We ran HSE06 hybrid DFT on MgSn2BiAs [Cmc21] and found that its computed band gap is 0.0 eV.
When MgZn<sub>2</sub>SSe<sub>2</sub> [Cm] (using the CdZn<sub>2</sub>SSe<sub>2</sub> cell parameters) is calculated with WC, the computed band gap is 1.6 eV.
When Rh<sub>2</sub>CdSn<sub>3</sub> [Fmmm] is calculated with DFT (PBEsol), the computed band gap is 0.0 eV.
We ran HSE06 hybrid DFT on FrRb<sub>2</sub>TaO<sub>4</sub> [I-42m] (using the FrK<sub>2</sub>TaO<sub>4</sub> cell parameters) and found that its computed band gap is 5.0 eV.
We ran HSE06 hybrid DFT on Zr<sub>8</sub>LiPdAg<sub>2</sub> [I4/mmm] (sheared by +3% between the [100] and [001] axes) and found that its computed band gap is 0.0 eV.
We ran HSE06 hybrid DFT on α-Ga<sub>4</sub>GeO<sub>8</sub> and found that its computed band gap is 4.2 eV.
We ran evGW0@r²SCAN on Cs<sub>4</sub>RbCuO<sub>2</sub>Te [P4/mmm] and found that its computed band gap is 2.0 eV.
We ran r²SCAN+rVV10 on NbReMo2Se8 [Pmm2] and found that its computed band gap is 0.0 eV.
When Sc<sub>2</sub>GaP [Cmcm] is calculated with rev-vdW-DF2, the computed band gap is 0.0 eV.
When Ga<sub>2</sub>AlPAs<sub>2</sub> [P3m1] (+1.5% biaxial strain parallel to (0001)) is calculated with GW (G0W0 from r²SCAN), the computed band gap is 2.0 eV.
We ran r²SCAN+D3(BJ)-ATM on BaCa3Pd [I4mm] and found that its computed band gap is 0.0 eV.
When LaBiAl2O6 [R3] (+3% biaxial strain in the (0001) plane, other dimensions held) is calculated with r2SCAN meta-GGA, the computed band gap is 3.9 eV.
When Zn<sub>2</sub>GeSeS<sub>3</sub> [Cm] is calculated with evGW@r²SCAN, the computed band gap is 4.1 eV.
We ran DFT (PBEsol) on Sn2S3Se [Ima2] and found that its computed band gap is 0.7 eV.
When ordered Mg<sub>0.6</sub>Zn<sub>0.4</sub>Se [I-4m2] (uniaxial strain ε = +1% along [110]) is calculated with optB88-vdW, the computed band gap is 2.0 eV.
When Sc<sub>3</sub>Pd<sub>2</sub>Mg<sub>3</sub>Si [P-62m] is calculated with r2SCAN meta-GGA, the computed band gap is 0.0 eV.
When Ti6Mn3TlSn2 [Cmmm] is calculated with HSE06 hybrid DFT, the computed band gap is 0.0 eV.
We ran GW (G0W0 from r²SCAN) on Mn2GeS4 [I-42m] (on the lattice of Mn2GeSe4) and found that its computed band gap is 3.2 eV.
When CsYIn<sub>2</sub>I<sub>4</sub>Br<sub>2</sub> [P1] (under uniaxial strain of +2% in the [001] direction, other dimensions fixed) is calculated with GW (G0W0 from r²SCAN), the computed band gap is 4.0 eV.
When Bi₄SOSe₂Cl₄ [Cm] (+4.5% uniaxial strain along [001], other dimensions held) is calculated with DD-RSH-CAM, the computed band gap is 2.5 eV.
When FrRbCuAgTe<sub>2</sub> [C2/m] is calculated with HSEsol, the computed band gap is 1.2 eV.
When AuAs [Imma] is calculated with HSE12, the computed band gap is 0.0 eV.
When LaZnAsN [R3m] is calculated with HSEsol+SOC, the computed band gap is 0.0 eV.
When C49-TiSi<sub>2</sub> is calculated with HISS, the computed band gap is 0.0 eV. When TiSi2 (Cmcm) is measured, the band gap is 0 eV (C49, metallic, no gap).
We ran evGW0@r²SCAN on PdTeO<sub>3</sub> [P2<sub>1</sub>/m] (+0.5% biaxial strain parallel to (001)) and found that its computed band gap is 2.0 eV.
When BaCN<sub>2</sub> [R-3m] is calculated with N12-SX, the computed band gap is 4.0 eV.
When ScHfMo<sub>4</sub> [F-43m] (at 10 GPa) is calculated with DFT-LDA, the computed band gap is 0.0 eV.
We ran optB88-vdW on wurtzite-stannite Cu<sub>2</sub>ZnSiSe<sub>4</sub> and found that its computed band gap is 0.5 eV. Experiment gives Cu2ZnSiSe4 (Pmn21) a band gap of 2.2 eV (wurtz-stannite, indirect, E parallel to c, extrapolated to 0 K).
We ran DFT (PBEsol) on Ba2ZnWO6 [Fm-3m] and found that its computed band gap is 3.0 eV.
When Sr<sub>2</sub>AgZn [Fm-3m] is calculated with r2SCAN meta-GGA, the computed band gap is 0.0 eV.
When Si<sub>2</sub>CGe [Pmn2<sub>1</sub>] is calculated with r2SCAN meta-GGA, the computed band gap is 0.0 eV.
We ran PBEsol+DMFT on MnGa<sub>4</sub> [Pnnm] (remark: not the ground state) and found that its computed band gap is 0.0 eV. Experimentally, MnGa4 (Im-3m) has a band gap of 0 eV (a metal, no gap).